PBE+D3(BJ) run on AlB₃N₄ in Imm2 finished: mean atomic volume = 10.3 Å3/atom
PET-MAD-S 1.6+D3(BJ) (machine-learned potential) run on AlTaO₄ (aluminium tantalate) in C2/m, (001)-plane biaxial strain: +1.5% finished: mean atomic volume = 11.9 Å3/atom [experiment: unstrained AlTaO4 (C2/m): volume = 11.73 Å³/atom (diffraction)]
DFT (PBEsol) run on MgTiO3 in C2/m, +4.5% biaxial strain in the (001) plane finished: mean atomic volume = 10.9 Å3/atom [experiment: unstrained MgTiO3 (R-3): volume = 10.25 Å³/atom (diffraction)]
PET-OMAD-S (machine-learned potential) run on YF₃ (yttrium trifluoride) in Pnma, (001)-plane biaxial strain: +3% finished: mean atomic volume = 12.1 Å3/atom [experiment: unstrained YF3 (Pnma): volume = 11.95 Å³/atom (diffraction)]